{"compound": "VFe14Ga", "space_group": "Cmmm", "method": "r²SCAN", "shear modulus G [GPa]": 77.7, "Young's modulus E [GPa]": 202, "Poisson's ratio ν": 0.30, "mass per unit volume [g cm⁻³]": 7.86, "B [GPa]": 166, "universal anisotropy": 1.2}
{"compound": "Zr3Co3Ga", "space_group": "Cmcm", "method": "r²SCAN", "shear modulus G [GPa]": 43.8, "Young's modulus E [GPa]": 120, "Poisson's ratio ν": 0.37, "mass per unit volume [g cm⁻³]": 7.78, "B [GPa]": 158, "universal anisotropy": 0.30}
{"compound": "Ag2SnTe3", "space_group": "Cmc21", "method": "r2SCAN+rVV10", "shear modulus G [GPa]": 12.0, "Young's modulus E [GPa]": 33.0, "Poisson's ratio ν": 0.37, "mass per unit volume [g cm⁻³]": 6.02, "B [GPa]": 43.0, "universal anisotropy": 0.35}
{"compound": "ScRuSb2", "space_group": "P4/nmm", "method": "r²SCAN", "shear modulus G [GPa]": 42.4, "Young's modulus E [GPa]": 110, "Poisson's ratio ν": 0.30, "mass per unit volume [g cm⁻³]": 7.67, "B [GPa]": 90.2, "universal anisotropy": 0.49}
{"compound": "C7H3Cl2N", "space_group": "C2/m", "method": "r2SCAN+rVV10", "shear modulus G [GPa]": 4.5, "Young's modulus E [GPa]": 12.0, "Poisson's ratio ν": 0.33, "mass per unit volume [g cm⁻³]": 1.71, "B [GPa]": 11.3, "universal anisotropy": 10}
{"compound": "Fr2NaTlF6", "space_group": "Fm-3m", "method": "r²SCAN", "shear modulus G [GPa]": 19.3, "Young's modulus E [GPa]": 49.5, "Poisson's ratio ν": 0.28, "mass per unit volume [g cm⁻³]": 6.94, "B [GPa]": 37.9, "universal anisotropy": 0.05}
{"compound": "CrWO4", "space_group": "Cmmm", "method": "r2SCAN+U", "shear modulus G [GPa]": 124, "Young's modulus E [GPa]": 318, "Poisson's ratio ν": 0.28, "mass per unit volume [g cm⁻³]": 7.77, "B [GPa]": 242, "universal anisotropy": 1.4}
{"compound": "hexagonal NbSi2", "observed": "shear modulus = 153.2 GPa (single crystal, resonant ultrasound spectroscopy), Young's modulus = 362 GPa, Poisson's ratio = 0.18 (295 K, resonant ultrasound), density = 5.45 g/cm³ (hexagonal), bulk modulus = 191.5 GPa (single crystal, resonant ultrasound spectroscopy)", "method": "r²SCAN", "shear modulus G [GPa]": 152, "Young's modulus E [GPa]": 357, "Poisson's ratio ν": 0.18, "mass per unit volume [g cm⁻³]": 5.67, "B [GPa]": 183, "universal anisotropy": 0.05}
{"compound": "IrAsTe", "space_group": "P213", "observed": "IrAsTe (pyrite type, Pa-3): density = 11.19 g/cm³ (298 K, X-ray density)", "method": "r²SCAN", "shear modulus G [GPa]": 102, "Young's modulus E [GPa]": 251, "Poisson's ratio ν": 0.23, "mass per unit volume [g cm⁻³]": 11, "B [GPa]": 152, "universal anisotropy": 0.20}
{"compound": "LaMg2GaSi", "space_group": "I4mm", "method": "r²SCAN", "shear modulus G [GPa]": 44.0, "Young's modulus E [GPa]": 107, "Poisson's ratio ν": 0.22, "mass per unit volume [g cm⁻³]": 4.27, "B [GPa]": 64.0, "universal anisotropy": 0.12}
{"compound": "FeSbO2F2", "space_group": "C2/c", "method": "r2SCAN+U", "shear modulus G [GPa]": 52.2, "Young's modulus E [GPa]": 125, "Poisson's ratio ν": 0.20, "mass per unit volume [g cm⁻³]": 5.17, "B [GPa]": 64.3, "universal anisotropy": 0.78}
{"compound": "Mg2Pt2Al3", "space_group": "C2/m", "method": "r²SCAN", "shear modulus G [GPa]": 59.4, "Young's modulus E [GPa]": 150, "Poisson's ratio ν": 0.26, "mass per unit volume [g cm⁻³]": 7.19, "B [GPa]": 102, "universal anisotropy": 0.95}
{"compound": "Ta2NiAl", "space_group": "P4mm", "method": "r²SCAN", "shear modulus G [GPa]": 64.1, "Young's modulus E [GPa]": 173, "Poisson's ratio ν": 0.35, "mass per unit volume [g cm⁻³]": 12.3, "B [GPa]": 193, "universal anisotropy": 1.2}
{"compound": "BaMgPd", "space_group": "P4/nmm", "method": "r²SCAN", "shear modulus G [GPa]": 13.8, "Young's modulus E [GPa]": 34.7, "Poisson's ratio ν": 0.26, "mass per unit volume [g cm⁻³]": 5.20, "B [GPa]": 21.5, "universal anisotropy": 1.5}
{"compound": "zinc-blende AlSb", "observed": "shear modulus = 32.5 GPa (isotropic average), Young's modulus = 79.4 GPa (zincblende, isotropic polycrystal average), Poisson's ratio = 0.268 (isotropic average of measured elastic constants), density = 4.26 g/cm³ (300 K), bulk modulus = 59.2 GPa", "method": "r2SCAN+rVV10", "shear modulus G [GPa]": 32.3, "Young's modulus E [GPa]": 81.5, "Poisson's ratio ν": 0.26, "mass per unit volume [g cm⁻³]": 4.23, "B [GPa]": 57.3, "universal anisotropy": 0.46}
{"compound": "Mo12Ge3Si", "space_group": "Pmmm", "method": "r²SCAN", "shear modulus G [GPa]": 131, "Young's modulus E [GPa]": 337, "Poisson's ratio ν": 0.28, "mass per unit volume [g cm⁻³]": 9.73, "B [GPa]": 256, "universal anisotropy": 0.14}